Within GGA-PBEsol, In₄CuAu (I422, No. 97) is found to have a theoretical energy band gap of 0.00 eV.
Ti2FeIr2PdAl2 (P-4m2) (+2% biaxial strain in the (001) plane) was studied in HSE12s, where its theoretical energy band gap equals 0.00 eV.
Within HSE12, Si4Ge3Sn (R3m) is found to have a theoretical energy band gap of 0.48 eV.
chalcopyrite GaAgSe₂ was studied in GW (G₀W₀@HSE06), where its theoretical energy band gap equals 1.69 eV. When it is measured, the band gap is 1.74 eV (chalcopyrite, direct).
Within GGA-PBEsol, CrMoV₂ (Cmmm, No. 65) is found to have a theoretical energy band gap of 0.00 eV.
Within DD-RSH-CAM, ordered Mg₀.₂Zn₀.₈Se₀.₂Te₀.₈ (R3m, No. 160) is found to have a theoretical energy band gap of 2.11 eV.
Al₂ZnPtBa (I4mm, No. 107) was studied in HSE06 hybrid DFT, where its theoretical energy band gap equals 0.00 eV.
PtAsO2F6 (Cmmm) was studied in PBEsol+SOC (remark: doubtful: so small a gap may close between the k-points), where its theoretical energy band gap equals 0.04 eV.
Within LAK, zinc-blende Sn₀.₅Si₀.₅ is found to have a theoretical energy band gap of 1.02 eV.
NaLiZnSe2 (Cm) was studied in DD-r²SCANH, where its theoretical energy band gap equals 2.96 eV.
Tl2NaIrF6 (Fm-3m) was studied in DD-r²SCANH, where its theoretical energy band gap equals 5.54 eV.
Zn2SeTe (P-4m2) (+1.5% uniaxial strain along [001], other dimensions held) was studied in HSE06 hybrid DFT, where its theoretical energy band gap equals 1.89 eV. As measured, unstrained ZnSe0.5Te0.5 (alloy, F-43m) has a band gap of 2.3 eV.
Within MN12-SX, KCs₂OI (P4/mmm, No. 123) (remark: doubtful: the run may have ended in a false, metastable or unconverged electronic or spin state) is found to have a theoretical energy band gap of 0.91 eV.
B3As2Sb (I-4m2) (+2% biaxial strain in the (001) plane) was studied in HSE06 hybrid DFT, where its theoretical energy band gap equals 1.23 eV.
Ti5SnIn2O2 (I4/mmm) was studied in HSE06 hybrid DFT, where its theoretical energy band gap equals 0.00 eV.
Mg₃NSb (Pm3̄m, No. 221) was studied in WC, where its theoretical energy band gap equals 0.79 eV. As measured, Mg3NSb (Pm-3m) has a smallest direct gap of 1.3 eV (film, 295 K, optical absorption onset).
TiLu₂O₅ (Cmcm, No. 63) was studied in HISS, where its theoretical energy band gap equals 5.56 eV.
Within AM05, Cs2CdGeS4 (I-4) is found to have a theoretical energy band gap of 2.11 eV.
Within HSE06 hybrid DFT, MoV₄ (R3̄m, No. 166) (at p = 12 GPa) is found to have a theoretical energy band gap of 0.00 eV.
Within r²SCAN-L, ordered In₀.₅Ga₀.₂₅Al₀.₂₅Sb₀.₇₅As₀.₂₅ (P1, No. 1) is found to have a theoretical energy band gap of 0.35 eV.
epsilon-InSe (P-6m2) was studied in HSE06+D3(BJ), where its theoretical energy band gap equals 1.17 eV. When it is measured, the band gap is 1.31 eV (4 K, near-band-edge photoluminescence peak).
Mo₅W₂Zr (I4/mmm, No. 139) (keeping the TaW₂Mo₅ lattice) was studied in r2SCAN meta-GGA, where its theoretical energy band gap equals 0.00 eV.
Within evGW@r²SCAN, TiLiNaF₆ (P312, No. 149) is found to have a theoretical energy band gap of 11.68 eV.
Within HSE12s, SnTi₂Mg (P4/mmm, No. 123) is found to have a theoretical energy band gap of 0.00 eV.
ordered Mg₀.₅Zn₀.₅SiSb₁.₅P₀.₅ (P1, No. 1) (-1.6% [001] uniaxial strain) was studied in r2SCAN meta-GGA, where its theoretical energy band gap equals 0.82 eV.
Rb₂Cs₂OIBr (I4mm, No. 107) was studied in DD-RSH-CAM, where its theoretical energy band gap equals 4.16 eV.
Ag₅Cu₂ (C2/m, No. 12) was studied in r²SCAN+rVV10, where its theoretical energy band gap equals 0.00 eV.
Within rVV10, Ga2TeSe (P-6m2) (+1.2% uniaxial strain along [11-20]) is found to have a theoretical energy band gap of 0.00 eV. Experimentally, GaTe0.5Se0.5 (alloy, monoclinic, C2/m) has a band gap of 1.8 eV (nanostructure, photoluminescence).
Si₅C (Imm2, No. 44) was studied in r2SCAN meta-GGA, where its theoretical energy band gap equals 0.00 eV.
BaGeO₃ (R3̄, No. 148) (biaxially strained by +1% in the (112̄0) plane, cell otherwise fixed) was studied in HISS, where its theoretical energy band gap equals 5.84 eV.
Within HSE06 hybrid DFT, MoZn₃O₆ (R3, No. 146) is found to have a theoretical energy band gap of 3.23 eV.
HfFeIrAl (F-43m) was studied in TM, where its theoretical energy band gap equals 0.39 eV.